DFT results

| crystal | space group | case | method | volume per atom [Å³ per atom] | measured |
|---|---|---|---|---|---|
| WSSe | R3m | at p = 2 GPa | PBE+D3(BJ) | 18.0 | - |
| Mg3Zn5S8 | Pm | - | r2SCAN | 20.7 | - |
| KMgAs | P4/nmm | -1.5% (100) biaxial strain | PW91 | 26.9 | - |
| CoNiCu2 | Pmmm | - | EAM (force field) | 11.4 | - |
| TiNbN2 | P2/m | - | LDA | 9.7 | - |
| Ga8Se7S | Cm | - | PET-OMat-S+D3(BJ) (machine-learned potential) | 24.1 | - |
| AgScS2 | R3m | - | PBE | 21.1 | - |
| wurtzite InP | - | at p = 1.5 GPa | PET-MAD-S 1.6 (machine-learned potential) | 25.2 | InP (F-43m) at ambient pressure: volume = 25.03 Å³/atom (diffraction) |
| InBPAs | P3m1 | +0.8% biaxial strain in the (10-10) plane | PBEsol | 19.3 | - |
| Sc2O3 | P-3m1 | - | PBE | 11.2 | Sc2O3 (Ia-3): volume = 11.92 Å³/atom (diffraction) |
| SrHfNi2Sb2 | R3m | - | PBEsol | 21.4 | - |
| Ni4SiGeO8 | F-43m | - | PBE | 9.9 | - |